Simulation summary

Q: What does r²SCAN give for rock salt ScN (Fm-3m, no. 225) (under an applied pressure of 5 GPa)?
A: The cell volume per atom is 11.2 Å^3/atom.
Measurements on ScN (Fm-3m) at ambient pressure find a volume of 11.46 Å³/atom (diffraction).

Task: estimate the GGA-PBE result for cubic AuCo4GaS8 (F-43m, no. 216).
Answer: bulk modulus B_0 109 GPa

Q: What does GGA-PBE give for L12 Pt3In?
A: The bulk modulus B_0 is 198 GPa.

Q: What does r²SCAN give for NbMoCSi (R3m)?
A: The a-axis lattice constant is 3.129 Å, the length of lattice vector c is 19.29 Å, the calculated density is 6.974 g/cm3 and the average nearest-neighbor distance is 2.272 Å.